Simulation summary

At the MACE-MPA-0+D3(BJ) (machine-learned potential) level, ordered CoGe0.5Si0.5 (space group P2_1) (-1.5% uniaxial strain along [100]) shows a volume of 11 Å³ per atom.

At the r2SCAN+D3(BJ) level, CdIn2O6Sn (space group P-6m2) shows a volume of 14 Å³ per atom.

According to rigid-ion Morse (force field), ordered Ge0.25Si0.75O2 (space group P2/m) has a volume of 9 Å³ per atom.

According to DFT (PBE), HfO5W (space group Amm2) has a volume of 14 Å³ per atom.

According to DFT (LDA), rhombohedral KNbO3 (space group R3m) (-0.8% biaxial strain in the (0001) plane) has a volume of 12 Å³ per atom. Measurements on unstrained KNbO3 (P4mm) find a volume of 12.98 Å³/atom (diffraction).

At the rVV10 level, OSn (space group Pmn2_1) shows a volume of 20 Å³ per atom. As measured, OSn (P4/nmm) has a volume of 17.46 Å³/atom (diffraction).

According to DFT (PBEsol), Cd7Pt3 (space group Im-3m) has a volume of 21 Å³ per atom.

At the DFT (PBEsol) level, B2 HfPt (space group Pm-3m) shows a volume of 18 Å³ per atom. When HfPt (Pm-3m) is measured, the volume is 16.85 Å³/atom (diffraction).

At the MACE-MPA-0 (machine-learned potential) level, NaLiNb2O6 (space group R3) (-0.75% biaxial strain in the (11-20) plane) shows a volume of 12 Å³ per atom.

At the SevenNet-l3i5 (machine-learned potential) level, HfO6Si2 (space group C222) shows a volume of 17 Å³ per atom.

According to PET-OMat-S (machine-learned potential), C3GeSi3Sn (space group P3m1) (+1.6% uniaxial strain along [11-20]) has a volume of 14 Å³ per atom.

According to DFT (PBEsol), ordered Sn0.2Ge0.4Si0.4 (space group Cm) (-1% biaxial strain in the (100) plane) has a volume of 23 Å³ per atom.

According to PET-OMAD-S (machine-learned potential), C5HfTa4 (space group C2/m) has a volume of 11 Å³ per atom.

At the PET-OMat-S (machine-learned potential) level, ordered Ta1.6Nb0.4C (space group C2/m) (+3% uniaxial strain along [100]) shows a volume of 14 Å³ per atom.

According to DFT (PBE), Pd4Se3S5 (space group R3) (+0.8% biaxial strain in the (0001) plane) has a volume of 19 Å³ per atom.

According to DFT (PBEsol), IrRu3 (space group P-3m1) (-2% biaxial strain in the (11-20) plane) has a volume of 13 Å³ per atom.